First-principles data

Formula & Symmetry & System & Functional & Remark & Result & measured \\
\hline
NbGa & Cmcm & -1% biaxial strain in the (010) plane & DFT-LDA & - & average Fermi velocity 4.661 10⁵ m/s; strain energy 3.929 meV/atom; ⟨σ$_{∥}$⟩ (tension positive) -3.639 GPa & - \\
Cs2NaGaF6 & Fm-3m & - & r2SCAN meta-GGA & - & lowest optical phonon frequency at Γ (imaginary shown as negative) 83.86 cm⁻¹; mean electronic dielectric constant ε$_{∞}$ 2.266; orientationally averaged refractive index in the long-wavelength limit 1.505; extraordinary minus ordinary refractive index 0.000 & - \\
cubic cuprous nitride & - & under biaxial strain of +1.6% in the (110) plane & HSE06 hybrid DFT & without LO-TO splitting & highest phonon wavenumber at q = 0 (without LO–TO splitting) 670 cm⁻¹ & Cu3N (cubic anti-ReO3, Pm-3m): highest zone-centre phonon 629.1 cm⁻¹ (film, FTIR reflectivity and transmissivity) \\
ScPtZn & I4mm, No. 107 & - & DFT (PBEsol) & - & direction-averaged ρλ 16.65 10⁻¹⁶ Ω m²; bulk resistivity × MFP, basal plane 14.09 10⁻¹⁶ Ω m²; c-axis resistivity scaling figure of merit (ρ$_{0λ}$) 26.10 10⁻¹⁶ Ω m²; ν (Hill average) 0.348 & - \\
LuPt$_{2}$Si$_{2}$ & I4/mmm, No. 139 & - & r2SCAN meta-GGA & - & lowest optical phonon frequency at Γ (imaginary shown as negative) 45.30 cm⁻¹ & - \\
La$_{3}$Sn & I4/mmm, No. 139 & - & PET-OMAD-S (machine-learned potential) & - & cell volume per atom 30 Å³/atom & La3Sn (Pm-3m): volume 33.65 Å³/atom (diffraction) \\
Sc$_{2}$Ru$_{3}$Al & Cmmm, No. 65 & - & DFT (PBEsol) & - & average DOS within approximately ±0.2 eV of the Fermi level 0.872 states/eV per atom; G$_{Hill}$ 68.51 GPa; Young's modulus (Voigt–Reuss–Hill average) 181.5 GPa; intraband plasma frequency ω$_{p}$ (isotropic average) 5.585 eV; direction-averaged ρλ 8.074 10⁻¹⁶ Ω m²; ν (Hill average) 0.325 & - \\
InB2N2P & I-4m2 & - & HSE06 hybrid DFT & - & calculated VBM–CBM gap 1.0 eV & - \\